Simulation summary

Ag1 In1 Na2 P2 (space group P-4m2, tetragonal)
functional: PET-OMAD-S (machine-learned potential)
C44: 17.21 GPa
polycrystalline Poisson's ratio ν (Hill average): 0.313
polycrystalline longitudinal sound velocity: 3.928 km s⁻¹
transverse sound velocity v_t of the polycrystalline aggregate: 2.049 km s⁻¹
elastic Debye temperature θ_D: 247.3 K

Al3PAs2 (space group P3m1), +2.4% biaxial strain in the (0001) plane
functional: DFT-PBEsol
unit cell dimension a: 4.062 angstrom
cell length c: 9.595 angstrom
theoretical density: 3.170 g/cc
average nearest-neighbor distance: 2.430 angstrom
distance from arsenic to the closest atom in its first coordination shell: 2.460 angstrom
maximum first-shell As–neighbour separation r_max: 2.478 angstrom

zinc-blende SnC (space group F-43m)
functional: DFT-r2SCAN
Hill-averaged shear modulus G_H: 92.58 GPa
isotropic Young's modulus in the Voigt–Reuss–Hill (VRH) scheme: 226.5 GPa
C11: 216.1 GPa
C12: 96.60 GPa
C44: 124.2 GPa

TiSnS4, sheet, -1% biaxial strain in its plane
functional: DFT-PBE
ionization potential: 6.33 eV

Cr1 O4 V1 (space group Cmmm, orthorhombic), P2/m before relaxation
functional: MACE-MPA-0 (machine-learned potential)
average volume per atom: 10.2 Å³/atom
measured: Cr1 O4 V1 (Cmcm): volume 11.38 Å³/atom (diffraction)

Al2 La1 Lu1 O6 (space group P4/mmm, tetragonal)
functional: DFT-PBE
unit cell dimension a: 3.745 angstrom
cell length c: 7.487 angstrom
theoretical density: 7.334 g/cc
average nearest-neighbor distance: 2.012 angstrom

ScInO3 (space group R32), +1% biaxial strain in the (0001) plane
functional: DFT-PBEsol
hole eff. mass (directional harmonic avg.): 1.480 m0
strain-induced change in total energy: 2.396 meV/atom
direction-averaged in-plane stress σ_ip (positive for tension): 3.322 GPa

F4 Pb1 Sr1 (space group R-3m, rhombohedral)
functional: PW91
electron effective mass: 0.62 m0

cubic Cs3Sb (space group Fm-3m, cubic)
functional: PET-OMAD-S (machine-learned potential)
average volume per atom: 45.8 Å³/atom

SnSi3CGe3 (space group Cm), +3% biaxial strain in the (001) plane
functional: PET-MAD-S 1.6 (machine-learned potential)
strain-induced change in total energy: 17.81 meV/atom
direction-averaged in-plane stress σ_ip (positive for tension): 4.706 GPa

Ba1 Ge1 K2 O4 (space group I-4, tetragonal), under 12 GPa pressure
functional: HSE06@PBE
calculated minimum vertical band gap: 5.491 eV

Bi1 Cs2 F6 Tl1 (space group Fm-3m, cubic)
functional: DFT (LDA)
ΔE_f: -2.56 eV atom⁻¹